Calculated properties

Compound  Symmetry  Case  Functional  Remark  Result  experiment
rhombohedral Ga2NP  R3m  uniaxial strain ε = -1% along [1-100]  GGA-PBEsol  -  V/N 15 A^3/atom  -
Zr3Ag2PdAl3  P-62m  -  SevenNet-l3i5 (machine-learned potential)  without LO-TO splitting  highest Γ-point phonon frequency 334 1/cm  -
tetragonal Sc2Te  I4/mmm  (001)-plane biaxial strain: -1.5%  HISS  -  N(E) within ~0.2 eV of EF 0.686 states/eV per atom; strain energy 4.857 meV/atom; direction-averaged in-plane stress σip (positive for tension) -2.494 GPa  -
monoclinic ordered In0.5Ga0.5S  C2  -  PBE0  -  calculated Eg 1.9 eV  -
orthorhombic CN2Ta2V  Ama2  -  HISS+SOC  -  V/N 11 A^3/atom  -
monoclinic La6N2O2SSe3  Cm  -  r²SCAN+D3(BJ)-ATM  doubtful: it includes the strain energy of another functional's geometry  formation energy from the elements -2.6 eV/atom  -
cubic AlGaN2Y6  Fm-3m  under +6.75% shear between [110] and [001]  r²SCAN  -  calculated Eg 0.0 eV  -
ZrPd2O6  P-31m  -  r²SCAN  -  a 5.092 Å; length of lattice vector c 4.529 Å; ρ_calc 6.531 g/cm³; average nearest-neighbor distance 2.002 Å; minimum distance from Pd to its nearest neighbors 1.989 Å; maximum first-shell Pd–neighbour separation r_max 1.989 Å  -
MgO2  Pa-3  -  M11  -  calculated Eg^dir 12.35 eV  MgO2 (Pa-3): optical gap = 4.41 eV (nanostructure, UV-Vis absorption)
Ir2ZnAl  P4/mmm  -  rev-vdW-DF2  doubtful  average electron speed at the Fermi level 9.696 10⁵ m/s  -
tetragonal BiH2Sr2  I4/mmm  -  SevenNet-0 (machine-learned potential)  doubtful: it relaxed to a cell whose proportions differ from the given one's by over 8%  elastic stiffness c44 19.60 GPa; νH 0.274; polycrystalline longitudinal elastic wave velocity vl 3.245 km/s; polycrystalline transverse sound velocity 1.812 km/s; Debye characteristic temperature from elastic data 207.8 K  -
B-V2O5  C2/c  -  HSE  -  calculated Eg^dir 2.828 eV  V2O5 (Pmmn): smallest direct gap = 2.3 eV (powder, diffuse reflectance)
rhombohedral AgCl6NaSr2  R3  -  DD-r²SCANH  -  calculated Eg 7.1 eV  -
tetragonal NbAl3 (niobium trialuminide)  P4/mmm  -  r²SCAN  -  N(E) within ~0.2 eV of EF 0.418 states/eV per atom; average electron speed at the Fermi level 5.986 10⁵ m/s; Hill shear modulus 42.21 GPa; Young's modulus (Voigt–Reuss–Hill average) 112.8 GPa; elastic stiffness c11 254.4 GPa; elastic stiffness c12 61.37 GPa  -
Mg2CdZnSe4  P-4m2  -1% biaxial strain in the (110) plane  r²SCAN  -  calculated Eg 2.2 eV  -
A-type actinium oxide  -  under an applied pressure of 8 GPa  HSE  -  calculated Eg^dir 5.340 eV  -
orthorhombic BrCl5Hg4I2  Fmm2  -  r²SCAN+D4  doubtful: it includes the strain energy of another functional's geometry  formation energy from the elements -0.7 eV/atom  -
Cd5STe4  Imm2  -  HSE  doubtful: it includes the strain energy of another functional's geometry  formation energy from the elements -0.6 eV/atom  -
2H-niobium disulfide  -  (0001)-plane biaxial strain: -1.2%  rVV10  -  lowest Γ-point phonon frequency excluding acoustic modes (imaginary reported as negative) 32.06 1/cm  -
Ag4CaAs2  R-3m  -  r²SCAN+D3(BJ)  -  V/N 19 A^3/atom  -
zinc silicate-III  -  (010)-plane biaxial strain: +1%  GGA-PBEsol  -  static dielectric constant 7  unstrained Zn2SiO4 (willemite, R-3): static permittivity = 6.6 (ceramic, at microwave frequency)
rhombohedral KLaSSe  R3m  -  EV93  -  hole effective mass (harmonic mean over directions) 0.941 m₀  -
Hf2S3Se  Pm  -2.25% biaxial strain in the (100) plane, other dimensions held  rVV10  -  strain energy 12.27 meV/atom; direction-averaged in-plane stress σip (positive for tension) -3.884 GPa  -
rhombohedral BaI6Rb2Sr  R3  -  MACE-MPA-0 (machine-learned potential)  -  V/N 54 A^3/atom  -